Calculated properties

Within PET-OMat-S (machine-learned potential), In2Si2O7 in C2/m (+1.2% uniaxial strain along [100]) is found to have a volume of 12.5 Å³ per atom. Experimentally, unstrained In2Si2O7 (C2/m) has a volume of 11.89 Å³/atom (300 K, diffraction).

KPb2 in Fd-3m was studied in SevenNet-0 (machine-learned potential), where its lowest optical phonon at the zone centre (negative if imaginary) equals -27.13 cm⁻¹.

Within DFT (PBE), cubic aluminum nitride in F-43m, cubic (+1.6% (110) biaxial strain) is found to have a lowest optical phonon at the zone centre (negative if imaginary) of 601.7 cm⁻¹, a mean electronic relative permittivity of 4.675 and a long-wavelength refractive index (mean over directions) of 2.162. Measurements on unstrained AlN (phase not stated) find a refractive index of 2.2 (visible light). Measurements on unstrained AlN (zinc blende, F-43m) find an electronic permittivity of 4.2.

Within HSE06@PBE, MoSSe in P3m1, trigonal is found to have a calculated smallest direct gap of 1.713 eV.

Within PBE+D3(BJ), Mo3ReS5Se3 in P3m1 (+0.8% biaxial strain in the (0001) plane) is found to have a strain normal to the (0001) plane of -0.286 %.

Within DFT (PBEsol), In4NPAs2 in P-42m (remark: doubtful) is found to have a density of states within about 0.2 eV of the Fermi level of 0.074 states/eV per atom.

Fe4CoNi3 intermetallic in I4/mmm, tetragonal (uniaxial ε_[001] = +3%, ε⊥ = 0) was studied in DFT (PBEsol), where its mean distance to the nearest neighbour equals 2.481 Å, its shortest distance from Ni to its first shell of neighbours equals 2.481 Å and its longest distance from Ni to its first shell of neighbours equals 2.511 Å.

NiAs-type BiRh was studied in DFT (PBE), where its resistivity times mean free path, ρλ (in the basal plane) equals 8.650 10⁻¹⁶ Ω m² and its resistivity times mean free path, ρλ (along c) equals 11.10 10⁻¹⁶ Ω m².

Within SevenNet-l3i5 (machine-learned potential), Ge7C in P-43m, cubic is found to have a bulk modulus of 62 GPa.

Within CHGNet 0.3.0 (machine-learned potential), WTiO4 (tungsten titanium oxide) in Cmmm, orthorhombic (ε_[010] = +1.6%, uniaxial) (remark: doubtful: it relaxed to a cell whose proportions differ from the given one's by over 8%) is found to have an energy relative to the unstrained cell of 1.827 meV/atom and a uniaxial stress, positive in tension of 2.975 GPa.

Within DFT (PBE), PbGe2SnTe5 in P3m1 (P3m1 order with 40% unlike pairs) is found to have a density of states within about 0.4 eV of the Fermi level of 0.510 states/eV per atom.

CdHgS2 (cadmium mercury sulfide) in P3m1, trigonal was studied in Stillinger-Weber (force field), where its elastic constant C44 equals 29.37 GPa, its Poisson's ratio (Hill average) equals 0.286, its longitudinal speed of sound in a polycrystal equals 4.149 km/s, its transverse speed of sound in a polycrystal equals 2.273 km/s and its elastic Debye temperature equals 258.1 K.

SnGeSi2O8 in C2, monoclinic was studied in PBE0@PBE, where its calculated band gap equals 6.12 eV.

L21 Co2FeGe was studied in DFT (PBE), where its net magnetic moment equals 1.37 μB per atom. When Co2FeGe (Fm-3m) is measured, the saturation moment per atom is 1.385 μB (full-Heusler).

Within DFT (r2SCAN), TaY2AsO8 in Cm, monoclinic (remark: doubtful) is found to have a hole mass (harmonic mean over directions) of 3.159 m_e.

Within DFT (PBEsol), Sr2TiNbO6 (strontium titanium niobium oxide) in P4/mmm, tetragonal (-1.2% (110) biaxial strain) is found to have a density of states within about 0.2 eV of the Fermi level of 0.203 states/eV per atom, an energy relative to the unstrained cell of 4.979 meV/atom and a mean in-plane stress, positive in tension of -5.158 GPa.